Computed values

1. orthorhombic Au3Cu2Ge in Cmmm: PET-MAD-S 1.6 (machine-learned potential) (remark: doubtful: it relaxed to a cell whose proportions differ from the given one's by over 8%) cell volume per atom 15.5 A^3/atom
2. tetragonal PbPd7P2 in I4/mmm, (001) plane strained biaxially by +2.4%: DFT-PBEsol cell volume per atom 15.9 A^3/atom
3. orthorhombic Pb3Sn5Si2 in Imm2: SevenNet-0 (machine-learned potential) (remark: doubtful: it relaxed to a cell whose proportions differ from the given one's by over 8%) cell volume per atom 35.0 A^3/atom
4. trigonal In6P3AsSb2 in P3m1: DFT-PBEsol cell volume per atom 28.8 A^3/atom
5. tetragonal Pt9Co2Mn in P4/mmm: DFT (r2SCAN) cell volume per atom 14.6 A^3/atom
6. hexagonal iron monostannide in P6/mmm: DFT-PBEsol cell volume per atom 17.1 A^3/atom; vs expt.: volume = 18.15 Å³/atom (diffraction)
7. tetragonal Ga3N2As in I-4m2: DFT (r2SCAN) cell volume per atom 14.6 A^3/atom
8. monoclinic Na6AsPS8 in Pm, -1% uniaxial deformation along [001]: DFT-PBEsol cell volume per atom 26.1 A^3/atom
9. trigonal AgNiCo8 in P3m1, (11-20) plane strained biaxially by +2%: SevenNet-0 (machine-learned potential) cell volume per atom 12.0 A^3/atom
10. cubic Hg4STe3 in P-43m, (001) plane strained biaxially by +1.5%: SevenNet-l3i5+D3(BJ) (machine-learned potential) cell volume per atom 33.0 A^3/atom
11. monoclinic C14H8Se2 in P2_1/c: r2SCAN+D3(BJ) cell volume per atom 11.5 A^3/atom; vs expt.: volume = 12.07 Å³/atom (298 K, diffraction)
12. tetragonal MoWNbTa in P4/nmm: DFT-PBEsol cell volume per atom 16.4 A^3/atom